Formula, Space group, Case, experimental value, Theory, Calculated band gap [eV]
Na3PS2Se2, Fmm2, -, -, RPBE, 1.62
Mo2 S8 Ta1 W1, P3m1, keeping the TaWMo₂Se₈ lattice, -, rev-vdW-DF2, 0.00
ordered Ge₀.₅Si₀.₅C, P6̄m2, +0.5% axial strain in the [0001] direction, -, HSE06@PBE, 2.12
Cu1 La1 O6 Ti2, P4/mmm, -, -, HSEsol, 2.95
cubic SrTiO₃, Pm3̄m, -, "band gap 3.25 eV (perovskite, indirect)", revPBE, 1.95
Nb1 Si4 Ti1, Pmma, -3% biaxial strain parallel to (001), -, PBEsol, 0.00
corundum (Al₂O₃), -, -, "band gap 9.0 eV (α (corundum), approximate value)", HSEsol, 7.92
cubic PrO₂, -, under an applied pressure of 8 GPa, "PrO2 (fluorite, Fm-3m) at ambient pressure: band gap 2.0 eV (powder, diffuse reflectance)", LDA, 0.00
Bi2 Pd3 Se2, R3̄m, -, "Bi2 Pd3 Se2 (C2/m): band gap 0 eV (a metal, no gap)", PBEsol, 0.00
α-KHF2, I4/mcm, -1.5% uniaxial strain along [100], -, HSE06@PBE, 9.12
Hf3Mo3CN5, P3m1, -, -, WC, 0.00
β-HfNCl, -, -, "band gap 3.5 eV (β, indirect, approximate)", r²SCANh, 3.18